First-principles data

DFT-HSE06 gives a 2D sheet of γ-palladous chloride (4L) a computed smallest direct gap of 2.384 eV and a hole mass (harmonic mean over directions) of 1.303 m_e. DFT-HSE06 predicts that the (100) surface of Cd5HgTe6 [C2] (20.7 Å film) has a computed smallest direct gap of 1.558 eV. HISS predicts that the (010) surface of Rb2Li2PbO4 [C2/m] (3.4 Å film) has a computed smallest direct gap of 3.798 eV. MS1 gives Al₃LaO₆(001) surface [C2/c] (10.9 Å thick film) a computed smallest direct gap of 4.245 eV. DFT-r2SCAN predicts that a 2D sheet of PtTeCl₂ [P-1] (layer count 1) has a computed smallest direct gap of 1.745 eV. DFT-HSE06 predicts that ordered Mg₀.₅Cd₀.₅Se₀.₇₅Te₀.₂₅(11-20) surface [R3m] (10.8 Å thick film) has a computed smallest direct gap of 2.301 eV. sX-LDA predicts that ordered Cs₀.₅K₀.₅NaTe(10-10) surface [P-3m1] (13.9 Å thick film) has a computed smallest direct gap of 1.533 eV. LAK gives HgPb₂S₃(010) surface [C2/m] (14.8 Å thick film) a computed smallest direct gap of 1.477 eV. rVV10 predicts that Ga₃In₃S₂Te₄ [Cm] has a computed smallest direct gap of 0.469 eV. TASK gives the (010) surface of BaCuSbSe3 [P21/m] (8.2 Å film) a computed smallest direct gap of 1.727 eV. HSE06@PBE gives a 2D sheet of ordered GeS₀.₅Se₀.₅ [Pmc2₁] (2L) a computed smallest direct gap of 1.788 eV. Experiment gives bulk GeS0.5Se0.5 (alloy, Pnma) a smallest direct gap of 1.38 eV (polarised absorption and photoreflectance). DFT-HSE06 predicts that ZnBeTe₂ [P3m1] has a computed smallest direct gap of 2.748 eV and a hole mass (harmonic mean over directions) of 0.325 m_e. DFT-HSE06 predicts that strontium zincate [P3₁21] has a computed smallest direct gap of 3.865 eV. Measurements on SrZnO2 (Pnma) find a band gap of 3.95 eV (nanostructure, optical absorption edge). DFT-PBEsol predicts that a (100) film of Ba2SrS3 (about 11 Å thick ({110} on the underlying cubic axes), with Pb for the outermost Ba) has a computed smallest direct gap of 1.110 eV. mBEEF gives wurtzite-stannite ZnAg₂SiS₄(010) surface (13.8 Å thick film) a computed smallest direct gap of 2.197 eV. When bulk ZnAg2SiS4 (monoclinic, Pc) is measured, the band gap is 3.28 eV (direct). DFT-PBEsol gives Cu₂SiSeTe₂(010) surface [Cmc2₁] (10.5 Å thick film) (remark: doubtful: the gap is so narrow that the bands may be crossed or inverted) a computed smallest direct gap of 0.054 eV. DFT-HSE06 predicts that bismuth oxyselenide(100) surface [C2/c] (8.3 Å thick film) has a computed smallest direct gap of 2.525 eV. HISS predicts that InCsBr₃(010) surface [P-1] (7.5 Å thick film) has a computed smallest direct gap of 4.190 eV. TASK gives the (101) surface of PtSe [P42/m] (9.6 Å film) a computed smallest direct gap of 0.699 eV. DFT-HSE06 predicts that the (110) surface of GaTaO4 [C2/m] (10.8 Å film) has a computed smallest direct gap of 5.455 eV. SCAN gives a sheet of GaSBr [Pmn21] (3 layers) a computed smallest direct gap of 2.652 eV. HSE12s gives Sn2PtS6 [C2/m] a computed smallest direct gap of 2.383 eV. mTASK predicts that SnAlBaH(11-20) surface [P3m1] (6.9 Å thick film) has a computed smallest direct gap of 1.198 eV. DFT-HSE06 predicts that the (100) surface of Y2ScInN4 [Pmm2] (11.9 Å film) has a computed smallest direct gap of 2.285 eV. DFT-HSE06 gives HgCu₂GeS₂Se₂(110) surface [Fmm2] (8.4 Å thick film) a computed smallest direct gap of 0.257 eV. DFT-PBEsol predicts that Ag₂BeI₄(101) surface [I-42m] (11.2 Å thick film) has a computed smallest direct gap of 2.777 eV. HSE06+D3 predicts that a 2D sheet of ordered HfS₁.₅Te₀.₅ [C2/m] (layer count 1) has a computed smallest direct gap of 0.791 eV. DFT-HSE06 predicts that the (010) surface of Ga2Al2NP3 [Cm] (7.3 Å film) has a computed smallest direct gap of 2.460 eV. HISS gives ordered Hg₀.₂Zn₀.₈S₀.₆Se₀.₄(100) surface [Imm2] (5.9 Å thick film) a computed smallest direct gap of 2.974 eV. MGGAC predicts that a 2D sheet of astatine [Cmce] (4L) has a computed smallest direct gap of 1.652 eV. DFT-HSE06 predicts that Sr₅N₂S₂(010) surface [C2/m] (9.7 Å thick film) has a computed smallest direct gap of 1.541 eV. DFT-r2SCAN predicts that AuCsC₂(110) surface [P4/mmm] (6.7 Å thick film) has a computed smallest direct gap of 2.211 eV.